Simulation summary

## Co₃Pd₄Ni [Pmm2], +1% uniaxial strain along [010], other dimensions held
DFT (r2SCAN) results
DOS within ~0.2 eV of EF: 0.876 states/eV per atom
near-EF spin polarization: -71.64 %
largest local magnetic moment (spin contribution): 2.179 μB

## ScSnIO₆ [P312]
mBJ results
calculated E_gap: 1.74 eV

## Fe₄Pd₄Pt₅ [I4/m]
DFT (r2SCAN) results
DOS within ~0.4 eV of EF: 0.570 states/eV per atom
near-EF spin polarization: -50.01 %
largest local magnetic moment (spin contribution): 3.526 μB

## In3Te4 [R-3m], -1.6% uniaxial strain along [1-100]
r2SCAN+D3(BJ) results
calculated E_gap: 0.00 eV

## MgCd₂HgS₄ [I-42m], +1.6% uniaxial strain along [100]
revTPSS results
electron effective mass m*: 0.16 m₀

## Cd₃BiCl₃ [Pm]
DFT (r2SCAN) results
remark: doubtful: the cells may differ in a second way, such as a distortion that only some of them made, so their differences needn't come from the stated change
incompressibility: 14 GPa

## rhombohedral KNbO₃
DFT (LDA) results
calculated E_gap: 1.90 eV

## BeAs₂ [C2/c], +1.6% biaxial strain in the (001) plane
hybrid DFT (HSE06) results
length of lattice vector a: 10.82 Å
unit-cell parameter b: 10.82 Å
unit-cell parameter c: 8.285 Å
theoretical density: 4.601 g/cm^3
average nearest-neighbour interatomic distance: 2.244 Å
smallest first-neighbour distance of arsenic: 2.216 Å

## Sc₄PSeS₂ [Imma], Imma order with 62% unlike pairs
BLYP results
DOS within ~0.4 eV of EF: 0.500 states/eV per atom

## Hf₂MnCo₃ [R-3m]
DFT (LDA) results
minimum optical phonon frequency ω_min at the Γ point (imaginary modes negative): 125.6 1/cm

## Ni₄InSn₂Sb [Pmm2]
DFT (r2SCAN) results
theoretical density: 9.064 g/cm^3
average nearest-neighbour interatomic distance: 2.578 Å
length of lattice vector a: 3.415 Å
unit-cell parameter b: 3.982 Å
unit-cell parameter c: 9.550 Å
average nearest-neighbor distance at the 9-coordinate Ni site: 2.653 Å

## SrPdGa [P-62m]
DFT (PBEsol) results
calculated E_gap: 0.00 eV

## Zr₂AuAl [I4/mmm]
hybrid DFT (HSE06) results
calculated E_gap: 0.00 eV

## Zr4HfSiN2 [P-6m2], -1.2% biaxial strain in the (0001) plane
DFT (r2SCAN) results
strain along the (0001) plane normal: 0.795 %

## TiMo₇ [Cmmm], -1% biaxial strain in the (100) plane
DFT (r2SCAN) results
DOS within ~0.2 eV of EF: 0.664 states/eV per atom
strain energy: 5.032 meV/atom
mean in-plane normal stress in the tension-positive convention: -4.932 GPa

## ScPbIO₆ [P312]
DFT (LDA) results
formation energy: -1.67 eV/atom

## VAu3 [Pm-3m], spins up-up-down-down
PBEsol+SOC results
net magnetic moment μ: 0.00 μ_B/atom

## In₂Zn₂O₅ [P-3m1]
DFT (LDA) results
remark: doubtful: it includes the strain energy of another functional's geometry
formation energy: -1.67 eV/atom

## Ca4NiPd3Zn2 [C2]
DFT (PBEsol) results
minimum optical phonon frequency ω_min at the Γ point (imaginary modes negative): 79.50 1/cm

## 4H-Ge, +2% uniaxial strain along [0001]
DFT (r2SCAN) results
volume per atom: 23.2 Å^3/atom
observed: unstrained Ge (Fd-3m): volume 22.63 Å³/atom (diffraction)

## V₂NbGa₂ [P4/mbm], -2.4% uniaxial strain along [110]
HSE12+SOC results
calculated E_gap: 0.00 eV

## C6Cl4O2 [P21/c], +1.5% biaxial strain in the (001) plane
GW (G0W0 from r2SCAN) results
calculated minimum direct band gap: 4.289 eV

## MnS₆F₂ [C2/m], spins alternating (001) planes
DD-r2SCANH results
largest local magnetic moment (spin contribution): 4.613 μB

## C2H3AuClN [P21/m]
rVV10 results
minimum optical phonon frequency ω_min at the Γ point (imaginary modes negative): 24.03 1/cm

## ZrSc₂Pt₃Cd₃ [Amm2]
DFT (r2SCAN) results
formation energy: -0.79 eV/atom

## Zr₂MnIr₂RhAl₂ [P-4m2]
hybrid DFT (HSE06) results
DOS within ~0.2 eV of EF: 0.053 states/eV per atom

## FeCu [P4/mmm]
DFT (LDA) results
calculated E_gap: 0.00 eV

## Mg6S5Se [C2/m]
DD-RSH-CAM results
calculated E_gap: 3.89 eV

## Ti2HfZrRh12 [I4/mmm], on the lattice of Sc2HfZrRh12
DFT (PBEsol) results
DOS within ~0.4 eV of EF: 0.945 states/eV per atom

## FeRh₂Ga₃ [P4/mmm], on the lattice of FeRh2Al3
hybrid DFT (HSE06) results
single-crystal elastic constant C33: 390.1 GPa
single-crystal elastic constant C44: 116.8 GPa
Poisson's ratio (Voigt–Reuss–Hill average): 0.292
vL (polycrystal): 6.146 km/s
vt (polycrystal): 3.333 km/s
Debye temperature from elastic wave velocities: 477.3 K

## MgCd₃SeTe₃ [P3m1], -3.6% biaxial strain in the (0001) plane, other dimensions held
hybrid DFT (HSE06) results
calculated minimum direct band gap: 1.488 eV
optical transition energy (median): 5.823 eV
strain energy: 28.86 meV/atom
mean in-plane normal stress in the tension-positive convention: -3.965 GPa

## AgCu₂O₄ [Imma], -1.5% biaxial strain in the (010) plane
PET-OMat-S (machine-learned potential) results
volume per atom: 12.9 Å^3/atom